{"compound": "V₆BC₃", "space_group": "Amm2", "method": "r2SCAN", "mass density [g/cm3]": 6.319, "average nearest-neighbour interatomic distance [Å]": 2.087, "lattice constant a [Å]": 2.974, "lattice constant b [Å]": 8.029, "c [Å]": 7.758, "first-shell ⟨d⟩ at the V site [Å]": 2.352}
{"compound": "Cs2AgSbI6", "space_group": "P4/mmm", "method": "r2SCAN", "mass density [g/cm3]": 4.735, "average nearest-neighbour interatomic distance [Å]": 3.199, "lattice constant a [Å]": 5.979, "c [Å]": 12.33, "average distance from the Sb site to its 6 nearest neighbors [Å]": 2.995}
{"compound": "theta-alumina", "method": "PBEsol", "mass density [g/cm3]": 3.591, "average nearest-neighbour interatomic distance [Å]": 1.792, "lattice constant a [Å]": 11.81, "lattice constant b [Å]": 2.921, "c [Å]": 5.636, "lattice parameter β (conventional cell) [degrees]": 104.1, "experiment": "density 3.56 g/cm³ (θ, monoclinic), a = 11.795, b = 2.91, c = 5.621 Å (powder, diffraction structure refinement, on the paper's own axes)"}
{"compound": "lanthanum disilicide", "space_group": "P4₁32", "method": "PBEsol", "mass density [g/cm3]": 5.011, "average nearest-neighbour interatomic distance [Å]": 2.612, "lattice constant a [Å]": 6.371, "average distance from the La site to its 8 nearest neighbors [Å]": 3.192, "experiment": "LaSi2 (I41/amd): density 5.14 g/cm³ (X-ray)"}
{"compound": "indium monoselenide", "space_group": "I4/mcm", "method": "r2SCAN", "mass density [g/cm3]": 5.681, "average nearest-neighbour interatomic distance [Å]": 2.819, "lattice constant a [Å]": 8.150, "c [Å]": 6.822, "first-shell ⟨d⟩ at the In site [Å]": 3.216, "experiment": "InSe (phase not stated): density 5.55 g/cm³"}
{"compound": "NaAlOSe", "space_group": "Pmm2", "method": "PBE+D3(BJ)", "mass density [g/cm3]": 3.147, "average nearest-neighbour interatomic distance [Å]": 2.140, "lattice constant a [Å]": 3.037, "lattice constant b [Å]": 3.838, "c [Å]": 6.560, "average distance from the Na site to its 4 nearest neighbors [Å]": 2.640}
{"compound": "Ti₅MoC₆", "space_group": "C2/m", "method": "PBEsol", "mass density [g/cm3]": 5.687, "average nearest-neighbour interatomic distance [Å]": 2.142, "lattice constant a [Å]": 5.260, "lattice constant b [Å]": 9.114, "c [Å]": 5.262, "lattice parameter β (conventional cell) [degrees]": 109.5}
{"compound": "Cs₄CdPb₃Br₁₂", "space_group": "Im3̄m", "system": "biaxially strained by -1.2% in the (001) plane", "method": "r2SCAN", "mass density [g/cm3]": 4.729, "average nearest-neighbour interatomic distance [Å]": 3.094, "minimum first-shell coordination distance d_min of Cs [Å]": 4.080, "longest center-to-vertex distance in the Cs coordination polyhedron [Å]": 4.116, "out-of-plane strain ε⊥ for the (001) orientation [%]": 0.467}